When Fe₄Pt₃Ni (Pmmm) is calculated with HSE06, the energy of formation is -0.49 eV/atom.
We ran r2SCAN+D3(BJ)+SOC on Cd4SeSPo2 (Fmm2) (remark: doubtful: it includes the strain energy of another functional's geometry) and found that its energy relative to the I-4 order is 19.55 meV/atom.
When Tl2Te5 (C2/c) is calculated with rVV10, the energy of formation is -0.03 eV/atom.
When Fe₆Sc₂N (P4/mmm) (on the lattice of Fe6Ga2N) is calculated with r2SCAN, the density of states within about 0.2 eV of the Fermi level is 0.512 states/eV per atom, the spin polarisation near the Fermi level is -56.32 % and the largest spin moment on one atom is 2.469 μB.
When TlGaSSe (P3m1) is calculated with r2SCAN+D3(BJ), the elastic constant C13 is 14.03 GPa, the elastic constant C33 is 24.69 GPa, the elastic constant C44 is 11.00 GPa and the Poisson's ratio (Hill average) is 0.252.
We ran LDA on K3Na2AuO2Te (P-4m2) (-2% biaxial strain in the (001) plane) and found that its hole mass (harmonic mean over directions) is 1.145 m_e, its energy relative to the unstrained cell is 4.201 meV/atom and its mean in-plane stress, positive in tension is -1.412 GPa.
We ran rSCAN on Hf₂TlC (P6₃/mmc) and found that its density of states within about 0.2 eV of the Fermi level is 0.232 states/eV per atom.
When LuBiO₂ (R3̄m) is calculated with HSE06, the density of states within about 0.2 eV of the Fermi level is 0.099 states/eV per atom.
We ran r2SCAN on Pt₄Al (I4/m) and found that its volume is 15.0 Å³/atom.
We ran PBEsol on Ti7W6O30 (P3) (remark: without LO-TO splitting) and found that its top optical phonon is 991 cm-1.
We ran r2SCAN+rVV10 on AlB₅N₄P₂ (P6̄m2) (remark: doubtful) and found that its hole mass (harmonic mean over directions) is 0.463 m_e.
We ran SCAN+rVV10 on tetragonal SrHfO₃ (I4/mcm) and found that its volume is 13.4 Å³/atom.
We ran PBEsol on Zn₃CdHgSeTe₄ (Pm) (-3% uniaxial strain along [010]) and found that its volume is 29.0 Å³/atom.
We ran r2SCAN on thortveitite-type In₂Ge₂O₇ and found that its volume is 13.0 Å³/atom. In the lab, it shows a volume of 12.73 Å³/atom (300 K, diffraction).
When InGa4PSb4 (I-4) is calculated with SCAN+rVV10, the volume is 27.5 Å³/atom.
When AsO (C2/c) (at 3 GPa) is calculated with r2SCAN+D3(BJ), the lattice constant a is 8.636 Å, the lattice constant b is 8.645 Å, the lattice constant c is 6.809 Å, the density is 4.861 g/cm³, the mean distance to the nearest neighbour is 1.805 Å and the mean distance from the O site to its 2 nearest neighbours is 1.812 Å.